Compound  Space group  System  Theory  Volume [Å³ per atom]  measured
Ca2ZrSnS6  P21/c  +1.6% biaxial strain in the (001) plane  r2SCAN  22.7  -
calcium zirconium oxide  P4/mbm, No. 127  -  PBEsol  13.1  CaZrO3 (Pm-3m): volume = 12.99 Å³/atom (diffraction)